| formula | space group | case | functional | remark | result | experiment |
|---|---|---|---|---|---|---|
| FeS | - | nanosheet | DFT (PBE) | - | lowest q = 0 optical phonon frequency ν_opt (minus sign if imaginary) 248.0 cm⁻¹ | - |
| CoPdSi2 | P2_1, monoclinic | - | r2SCAN meta-GGA | - | mean atomic volume 12.2 Å³ per atom | - |
| InSbSeTe2 | - | sheet | PW91 | doubtful | reciprocal of the direction-averaged inverse hole effective mass 0.396 m_e | - |
| CoIrGeSi | Pmn2_1, orthorhombic | - | DFT (PBEsol) | - | density of states within about 0.2 eV of the Fermi energy 0.519 states/eV per atom | - |
| NbSF2 | P4/mmm, tetragonal | under biaxial strain of -4.5% in the (001) plane, other dimensions fixed | DFT (PBE) | - | calculated band gap Eg 0.00 eV | - |
| Mo3Ru3P2 | Pm, monoclinic | - | DFT-LDA | - | density of states within about 0.2 eV of the Fermi energy 0.740 states/eV per atom | - |
| Ba3CaAs2O | P4/mmm, tetragonal | - | DFT (PBEsol) | - | density of states within about 0.2 eV of the Fermi energy 0.224 states/eV per atom | - |
| Ge3Si5C5Sn3 | P3m1, trigonal | - | rev-vdW-DF2 | - | mean atomic volume 16.4 Å³ per atom | - |
| MoTe2 | P21/m | +0.5% uniaxial strain along [010] | rev-vdW-DF2 | - | mean atomic volume 25.5 Å³ per atom | unstrained MoTe2 (P63/mmc): volume 24.96 Å³/atom (diffraction) |
| CdZn3S2Se2 | P3m1 | -1.2% biaxial strain in the (0001) plane | DFT (PBE) | - | cell length a 3.969 Å; c 13.43 Å; volumetric mass density 4.811 g/cm^3; ⟨dNN⟩ 2.432 Å; min. Cd–1NN distance 2.547 Å; longest Cd bond length in the first coordination shell 2.599 Å | - |
| Ba4Zr3TiO12 | P4/mmm, tetragonal | - | DFT (PBEsol) | - | formation energy from the elements -3.33 eV per atom | - |
| InCu7O4 | C2/m, monoclinic | - | DFT (PBEsol) | doubtful | polycrystalline shear wave velocity 1.069 km s⁻¹ | - |